## Y₈CN₃ in R3̄m, rhombohedral, Ta_Y (next to 3 N), 1 in 32
SevenNet-l3i5 (machine-learned potential) results
substitution energy: 1.32 eV

## Sc6Cu2O in P21/c, neutral O vacancy, 36-atom cell, from the pure elements
r2SCAN+D3(BJ) results
formation energy: 6.95 eV

## RbAuBr₄ (rubidium tetrabromoaurate) in P2₁/c, monoclinic
HSE06 results
volume: 36.9 Å³/atom
experimental value: volume 33.87 Å³/atom (diffraction)

## (010)-oriented Hf₂Co₄Ga₃ surface in C2/m, monoclinic, 8.6 Å film
PBEsol results
surface energy: 1.75 J/m2